Computed values

hybrid DFT (HSE06) gives Ca3OSi (Imma) (biaxial ε_∥ = +2%, (001) plane) an atomic volume of 21.5 A^3/atom. When unstrained Ca3OSi (Pnma) is measured, the volume is 20.98 Å³/atom (diffraction).
MACE-MPA-0 (machine-learned potential) predicts that O8Si2TaY (I-4m2) (remark: without LO-TO splitting) has a top zone-centre optical mode of 1014 cm^-1.
optB86b-vdW predicts that Mo4Rh (R-3m) has a heat of formation of 0.09 eV per atom.
hybrid DFT (HSE06) gives Hg3MgSeTe3 (Pmm2) a calculated smallest valence-to-conduction band gap at the same k-point of 0.542 eV.
DFT-PBEsol gives As2BaHfO8 (C2/m) an atomic volume of 15.8 A^3/atom.
DFT-PBEsol gives S4Se4TaTi3 (P3m1) (remark: doubtful: it includes the strain energy of another functional's geometry) a heat of formation of -1.08 eV per atom.
hybrid DFT (HSE06) predicts that HfCo2ZnGe2 (P-3m1) has a calculated band gap of 0.00 eV.
HSE06+D3(BJ) predicts that SbSe4Y (P-1) (external pressure of 0.5 GPa) has an atomic volume of 26.7 A^3/atom.
DFT (r2SCAN) predicts that ScCu2Si2 (I4/mmm) has a ρ_0λ along c of 18.83 10⁻¹⁶ Ω m².
hybrid DFT (HSE06) gives Hf2OSe (R3m) a calculated band gap of 0.00 eV.
r2SCAN+rVV10 gives AsNbSi (P4/nmm) (biaxial ε_∥ = -2%, (110) plane) an atomic volume of 15.6 A^3/atom. When unstrained AsNbSi (P4/nmm) is measured, the volume is 16.04 Å³/atom (diffraction).
DFT-PBEsol gives Cd3Be3S2Se4 (P3m1) (remark: doubtful) an ε(0) of 9.7.
DFT (r2SCAN) predicts that 2H-CuO2Sc (uniaxially strained by -2% along [0001]) has a minimum optical phonon frequency ω_min at the Γ point (imaginary modes negative) of 40.43 cm^-1, a mean electronic dielectric constant ε_∞ of 5.519, a polarization-averaged long-wavelength refractive index of 2.349 and a double refraction (n_e − n_o) of -0.204.
DFT-PBEsol gives BCuHg2Se4 (I-4) an atomic volume of 21.9 A^3/atom.
hybrid DFT (HSE06) predicts that CaGa2S2Se2 (Cccm) (remark: without LO-TO splitting) has a top zone-centre optical mode of 386 cm^-1.
DD-RSH-CAM gives AsGaSZn (R3m) a calculated smallest valence-to-conduction band gap at the same k-point of 2.058 eV.